DFT (PBEsol) gives a neutral Al-on-Cu antisite in CuInAlO4 [R3m] (28-atom cell, from the pure elements) a formation energy of -6.38 eV.
PBE+U predicts that the (0001) rhombohedral Cu3InO2 surface [R-3m] (13.0 Å film) (remark: doubtful: it includes the strain energy of another functional's geometry) has a surface energy of 0.11 J/m2.
DFT (PBEsol) gives InAlGa4N6 [Cm] a density of 5.894 g/cm³, a mean distance to the nearest neighbour of 1.942 Å, a lattice constant a of 16.84 Å, a lattice constant b of 3.221 Å, a lattice constant c of 5.242 Å and a β of the conventional cell of 90.08 °.
DFT (PBE) predicts that the (100) tetragonal Ag2Y3 surface [P4/mbm] (4.2 Å film) has a mean distance to the nearest neighbour of 2.997 Å, a distance between the film's outermost nuclei of 2.395 Å and a shortest distance between two atoms of 2.966 Å.
DFT-LDA gives the (11-20) trigonal BeO2Zn surface [P3m1] (7.4 Å film) a surface energy of 1.22 J/m2.
DFT (PBE) gives the (11-20) wurtzite SZn surface (5.7 Å film) an electron affinity of 3.36 eV. Experiment gives SZn (phase not stated) an electron affinity of 3.8 eV.
DFT (PBEsol) predicts that the (001) cubic ReSTe surface [F-43m] (10.0 Å film) has a surface energy of 0.65 J/m2.
vdW-DF2 gives the Bi_S defect in hexagonal NbSTe [P-6m2] (1 in 8) a density of states within about 0.4 eV of the Fermi level of 0.803 states/eV per atom.
DFT (PBEsol) predicts that YRh3C [Pm-3m] has a lattice constant a of 4.122 Å. In the lab, it shows a = 4.126 Å (powder).
r2SCAN meta-GGA gives a thin (100)-oriented layer of Al3Ta (about 8 Å thick) a density of states within about 0.2 eV of the Fermi level of 0.476 states/eV per atom.
DFT (PBEsol) gives hexagonal O2Si [P6_222] (remark: doubtful) a hole mass (harmonic mean over directions) of 2.971 m_e.
DFT (PBE) gives the (001) surface of MnS2 [Pa-3] (8.3 Å film) a work function of 4.82 eV.
DFT (PBEsol) gives the (100) monoclinic AgAl3 surface [C2/m] (4.8 Å film) (remark: doubtful: the k-mesh, or the interpolation on it, may be too coarse) a density of states within about 0.2 eV of the Fermi level of 0.595 states/eV per atom.
DFT (PBEsol) gives the V_Nb (q = 0) defect in monoclinic NbO5Ta [P2/m] (28-atom cell, from the pure elements) (remark: doubtful) a formation energy of 17.95 eV.
r2SCAN meta-GGA predicts that the Au_Cu defect in hexagonal AlCu [P6_3/mmc] (25% Au) has a lattice constant a of 2.827 Å, a lattice constant c of 8.180 Å, a mean distance from the doped site to its 12 nearest neighbours of 2.797 Å and a change in volume per atom of 7.197 %.
SCAN gives the Ge_Sb defect in rhombohedral BiSbSe3 [R3m] (1 in 7) (remark: doubtful: it includes the strain energy of another functional's geometry) a substitution energy of 0.51 eV.
GLLB-SC gives the (001) surface of LiAlO2 [P41212] (7.8 Å film) a computed band gap of 7.89 eV.
HSE06@PBE gives a nanosheet of hexagonal InS [P6_3/mmc] (2 layers) a computed band gap of 2.10 eV. As measured, bulk InS (Pnnm) has a band gap of 1.9 eV (single crystal, 300 K, optical measurements).
DFT (PBEsol) gives the (11-20) surface of CdZnO2 [P3m1] (3.4 Å film) an ionization potential of 5.96 eV.
HSE06@PBE predicts that the (100) orthorhombic AsGa5P4 surface [Imm2] (3.9 Å film) has a computed smallest direct gap of 2.538 eV. Experiment gives GaP0.8As0.2 (alloy, F-43m) a smallest direct gap of 2.44 eV (polycrystal, 1e+17 carriers per cm³, 300 K, electroreflectance).
DFT (PBE) predicts that Se substituting for Br in Mg2VBr6 [P-31m] (5.56% Se) has a net spin moment of the cell of 8 μB and a largest spin moment on one atom of 2.764 μB.
DFT (PBE) gives the (110) cubic InNa surface [Pm-3m] (16.1 Å film) a density of states within about 0.2 eV of the Fermi level of 0.539 states/eV per atom.
DFT-LDA predicts that orthorhombic Pb4S4SeSn2Te [Amm2] (remark: doubtful: it includes the strain energy of another functional's geometry) has an energy of mixing from Pb2SnS2Te and Pb2SnS2Se in the I4mm structure of 10.65 meV/atom.
DFT (PBE) predicts that the (110) B2 AlRh surface (8.5 Å film) has a work function of 4.81 eV.
MACE-MPA-0 (machine-learned potential) predicts that the V_O (q = 0) defect in cubic Lu2O3 [Ia-3] (40-atom cell, O-rich) has a formation energy of 5.17 eV.
LDA (VWN) gives the (0001) hcp Fe surface [P6_3/mmc] (3.8 Å film) (remark: doubtful: it includes the strain energy of another functional's geometry) a surface energy of 3.39 J/m2. Experiment gives Fe (δ, Im-3m) a mean surface energy of 1.91 J/m² (at melting point, in argon, zero creep).
SCAN gives a thin (111)-oriented layer of Li2Te (about 11 Å thick, with Cu for the outermost Li) an ionization potential of 5.14 eV.
DFT (PBEsol) predicts that the Bi_Si defect in tetragonal HfNi2Si2 [I4/mmm] (1 in 10) has a lattice constant a of 3.767 Å, a lattice constant c of 9.759 Å, a mean distance from the doped site to its 5 nearest neighbours of 2.518 Å and a change in volume per atom of 4.607 %.
DFT-LDA gives the V_Sb (q = 0) defect in orthorhombic Al4As2PSb [Pmm2] (32-atom cell) a computed widest gap near the Fermi level of 0.428 eV and a computed gap between filled and empty levels of 0.000 eV.
DFT-LDA gives trigonal MoNbSe3Te [P3m1] a density of states within about 0.4 eV of the Fermi level of 0.470 states/eV per atom.
DFT (PBE) predicts that the (111) surface of Cu2O [Pn-3m] (9.9 Å film) has an electron affinity of 4.36 eV. Experiment gives Cu2O (Pn-3m) an electron affinity of 3.1 eV (approximate value).
r2SCAN meta-GGA gives the P_O defect in cubic CdO [Fm-3m] (1 in 16) (remark: doubtful: it includes the strain energy of another functional's geometry) a substitution energy of 4.55 eV.